Simulation summary

| Crystal | Symmetry | System | Method | Remark | Result | measured |
|---|---|---|---|---|---|---|
| BiIrTi6 | No. 200 | +1.5% (001) biaxial strain | PBEsol | - | density of states within about 0.2 eV of the Fermi level 1.120 states/eV per atom; energy relative to the unstrained cell 5.734 meV/atom; mean in-plane stress, positive in tension 3.555 GPa | - |
| Au2Si5Sr2Zn | No. 38 | uniaxial [100] strain of -0.5% | LDA | - | density of states within about 0.2 eV of the Fermi level 0.357 states/eV per atom; energy relative to the unstrained cell 0.121 meV/atom; uniaxial stress, positive in tension -0.357 GPa | - |
| bismuth selenoiodide (BiSeI) | No. 11 | - | PET-OMat-S+D3(BJ) (machine-learned potential) | - | volume 34.6 Å³/atom | BiSeI (Pnma): volume = 32.34 Å³/atom (293 K, diffraction) |
| CdMgS3Zn | No. 160 | uniaxially strained by +2% along [11-20], zero transverse strain | PBEsol | without LO-TO splitting | top optical phonon 349 cm-1 | - |
| AsBa2LuO6 | No. 225 | - | PBEsol | - | mean electron mass 0.37 m_e | - |
| AgBr3INa3 | No. 8 | - | r2SCAN | - | lowest optical phonon at the zone centre (negative if imaginary) 30.47 cm⁻¹; mean electronic relative permittivity 2.650; long-wavelength refractive index (mean over directions) 1.628 | - |
| CsH2IS | No. 51 | - | PET-OMat-S (machine-learned potential) | doubtful: it relaxed to a cell whose proportions differ from the given one's by over 8% | energy of formation -0.77 eV/atom | - |
| Fe3Ir | No. 223 | - | PBEsol | - | elastic constant C44 62.90 GPa; largest spin moment on one atom 2.417 μB; Poisson's ratio (Hill average) 0.293; longitudinal speed of sound in a polycrystal 4.945 km/s; transverse speed of sound in a polycrystal 2.677 km/s; elastic Debye temperature 386.8 K | - |
| O4Sc4SiSn | No. 65 | - | optPBE-vdW | - | energy of formation -2.52 eV/atom | - |
| Al2CaLaSi2 | No. 164 | - | PBEsol | - | energy of formation -0.52 eV/atom | - |
| NiPd5 | No. 65 | - | PET-OMat-S (machine-learned potential) | without LO-TO splitting | top optical phonon 215 cm-1 | - |
| Hf4GaP | I422 | - | r2SCAN | - | volume 18.5 Å³/atom | - |
| AgAl6 | No. 12 | - | EAM (force field) | - | shear modulus (Hill average) 26.70 GPa; Young's modulus (Hill average) 72.76 GPa; Poisson's ratio (Hill average) 0.362; longitudinal speed of sound in a polycrystal 5.675 km/s; transverse speed of sound in a polycrystal 2.635 km/s; elastic Debye temperature 346.1 K | - |
| VCr3 | Immm | - | BEEF-vdW | - | density of states within about 0.4 eV of the Fermi level 0.664 states/eV per atom | - |
| C5Nb2VW2 | No. 156 | - | PBEsol | - | energy of formation -0.19 eV/atom | - |
| BaAg2Ga3 | P6/mmm | - | PET-OMat-S (machine-learned potential) | - | elastic constant C44 29.34 GPa; Poisson's ratio (Hill average) 0.314; longitudinal speed of sound in a polycrystal 3.488 km/s; transverse speed of sound in a polycrystal 1.816 km/s; elastic Debye temperature 215.1 K | - |
| CrCo5 | P4/mmm | - | MS-B86bl | doubtful: it includes the strain energy of another functional's geometry | energy of formation 0.04 eV/atom | - |
| W4SiC2P | P-6m2 | - | PET-OMAD-S (machine-learned potential) | - | volume 12.6 Å³/atom | - |
| AgAlZr2 | No. 123 | uniaxial [110] strain of +0.5% | r2SCAN | - | lattice constant a 3.071 Å; lattice constant c 8.227 Å; density 6.791 g/cm³; mean distance to the nearest neighbour 2.972 Å; shortest distance from Ag to its first shell of neighbours 3.016 Å; longest distance from Ag to its first shell of neighbours 3.071 Å | - |
| As2Mo3P | No. 190 | - | WC | - | density of states within about 0.4 eV of the Fermi level 0.456 states/eV per atom | - |
| C2NV3 | No. 12 | - | HSE03 | - | computed band gap 0.00 eV | - |
| BeCd2Te3 | No. 156 | - | PBEsol+D3(BJ) | - | volume 28.7 Å³/atom | - |
| Ta5Ru | C2/m | +3% uniaxial strain along [010] | HSE06 | - | volume 17.3 Å³/atom | - |
| Al2Co4GeIn | No. 47 | - | PBEsol+SOC | - | computed band gap 0.00 eV | - |
| Br6CdPbTl2 | No. 146 | - | BLYP | - | energy of formation -1.08 eV/atom | - |
| AlS3TeTlZn | No. 1 | - | r2SCAN | - | highest zone-centre vibration of the computed cell 425.2 cm⁻¹ | - |
| Mg2Se5TeZn4 | No. 143 | - | PBEsol | - | computed band gap 1.58 eV | - |
| Al3PdPt2 | No. 123 | - | rev-vdW-DF2 | - | energy of formation -0.91 eV/atom | - |
| CsKNa2Te2 | P4mm | - | MS0 | - | mean electron mass 0.27 m_e | - |
| CdSiF6 | R-3 | +2% biaxial strain in the (10-10) plane, other dimensions held | HSE06 | - | computed smallest direct gap 7.468 eV; energy relative to the unstrained cell 2.198 meV/atom; mean in-plane stress, positive in tension 1.243 GPa | - |
| AuRbS | No. 187 | - | MACE-MPA-0 (machine-learned potential) | - | volume 28.6 Å³/atom | AuRbS (Cmcm): volume = 29.63 Å³/atom (diffraction) |
| Ni3Si2Zr | No. 191 | - | PBEsol | - | lowest optical phonon at the zone centre (negative if imaginary) 58.43 cm⁻¹ | - |